formula  space group  case  theory  remark  result  experimental value
orthorhombic ZrNiSi2  Pmn2_1  (100) surface, 5.8-Å-thick slab  PBEsol  -  nearest-neighbor distance averaged over all atoms 2.427 angstrom; z_max − z_min of the slab's atomic positions 4.121 angstrom; minimum distance between any two atoms 2.280 angstrom  -
rhombohedral Cs2TiCl3Br3  R3m  (11-20) surface, 14.8-Å-thick slab  r2SCAN+rVV10  -  ionization potential 6.79 eV  -
monoclinic SnPtS4  P2/m  -  PBE+D3(BJ)  -  mean interlayer spacing ⟨d⟩ 5.301 angstrom  -
monoclinic Sn2Si4C3Ge3  Cm  -  r2SCAN  doubtful: it includes the strain energy of another functional's geometry  formation energy 0.47 eV per atom  -
HfW  Cmmm  (100) surface, 10.0 Å film  PBEsol  doubtful: it includes the strain energy of another functional's geometry  surface formation energy 2.50 J/m^2  -
ordered Ta1.5Nb0.5CS2  -  2D form  r2SCAN  -  nearest-neighbor distance averaged over all atoms 2.331 angstrom; thickness between the outermost atoms 5.583 angstrom; a-axis lattice constant 3.287 angstrom; unit-cell parameter b 5.698 angstrom; Nb–neighbour distance averaged over the 6 closest atoms 2.374 angstrom; Ta–neighbour distance averaged over the 6 closest atoms 2.358 angstrom  -
orthorhombic GeS  -  -  HSE06  -  calculated band-gap energy 1.96 eV  band gap = 1.59 eV (single crystal, room-temperature absorption)
millerite (NiS)  R3m  -  LDA  -  formation energy -0.59 eV per atom  formation enthalpy = -82 kJ/mol, or -0.425 eV/atom (millerite, 298.15 K)
MgSc7  P-6m2  neutral Sc vacancy (site 2 of 3), 24-atom cell, Sc-rich  LDA  -  E_form 1.63 eV  -
orthorhombic NiGe  -  (100) surface, 5.3-Å-thick slab  PBEsol  -  nearest-neighbor distance averaged over all atoms 2.327 angstrom; z_max − z_min of the slab's atomic positions 4.688 angstrom; minimum distance between any two atoms 2.293 angstrom  -
orthorhombic BaSrCuO3  Pmmn  -  SevenNet-l3i5 (machine-learned potential)  -  atomic volume 16.3 Å³/atom  -
pyrite-type CdSe2  -  (001) surface, 13.5-Å-thick slab  PBE0@PBE  -  ionization potential 5.85 eV  -
FeCo2  -  slab model of the (001) surface, ~8 Å thick ({0001} of the parent hexagonal lattice)  optB88-vdW  -  work function Φ 4.87 eV  -
trigonal ScAgP2S6  P-31c  2D form, 1 monolayer  PBE+D3(BJ)  -  conduction band minimum below the vacuum level 4.10 eV  -
δ-GaSe  -  2D form, 4 ML  PBE+D3(BJ)  -  ionization potential 5.24 eV  GaSe (P-6m2): ionisation energy = 5.4 eV (ultraviolet photoemission in ultrahigh vacuum)
tetragonal TaNb2C3  I4/mmm  (001) surface, 13.5-Å-thick slab  PBE  -  surface formation energy 1.44 J/m^2  -
cubic Cd3In  Pm-3m  -  PBEsol  -  atomic volume 22.1 Å³/atom  -
K4Ag2AsP  Amm2  -  PW91  -  m_e* 0.42 m_e  -
hexagonal ZnS  -  (11-20) surface, 3.8-Å-thick slab  PBE  -  ionization potential 6.26 eV  ZnS (phase not stated): ionisation energy = 7.5 eV (photothreshold)
monoclinic ordered Ga0.6Al0.4P  Cm  -  PBE  -  atomic volume 20.9 Å³/atom  -
orthorhombic PdS2  -  2D form, 2 ML  rev-vdW-DF2  -  cleavage energy 0.43 J/m^2  -
ZnTe  F-43m  (110) surface, 10.7 Å film  HSE06@PBE  -  ionization potential 5.63 eV  ionisation energy = 5.76 eV ((110) face)
monoclinic PtPdTe4  P2_1/c  -  PET-OMAD-S (machine-learned potential)  without LO-TO splitting  highest Γ-point phonon frequency 171 cm^-1  -
Föppl-structure LiO  -  substitutional N impurity at the O site (NO), 1/16 substitution  r2SCAN  -  total spin moment per cell 1 μ_B; highest spin magnetic moment among all atomic sites 0.471 μ_B  -
rhombohedral ordered Al0.375In0.125Ga0.5As  R3m  -  GFN1-xTB (tight binding)  -  bulk modulus B 58 GPa  -
WSn3S8  R-3m  In substituting for Sn, 16.7% In  LDA  -  density of electronic states g(E) within roughly 0.4 eV on either side of the Fermi level 0.292 states/eV per atom  -
hexagonal CoCu  P-6m2  (11-20) surface, 8.6-Å-thick slab  PBEsol  -  surface formation energy 2.33 J/m^2  -
Mn2FeCo2Ni7  Pm  -  MEAM (force field)  -  transverse wave speed c_T in a polycrystalline solid 3.018 km/s; Debye temperature (elastic) 448.6 K  -
In2ScGa2AlN6  Cm  -  RPBE  -  calculated band-gap energy 1.43 eV  -
monoclinic ordered In0.5Al0.5Sb0.25P0.25As0.5  Pm  -  LAK  doubtful: it includes the strain energy of another functional's geometry  formation energy -0.43 eV per atom  -
monoclinic ZrSnTe4  P2/m  neutral Sn interstitial (Sn(i)), 24 atoms per supercell  PBE+D3(BJ)  -  density of electronic states g(E) within roughly 0.4 eV on either side of the Fermi level 0.447 states/eV per atom  -
monoclinic ordered Sc0.8Al0.2N  C2/m  (100) surface, 18.0-Å-thick slab  optB88-vdW  -  work function Φ 2.98 eV  -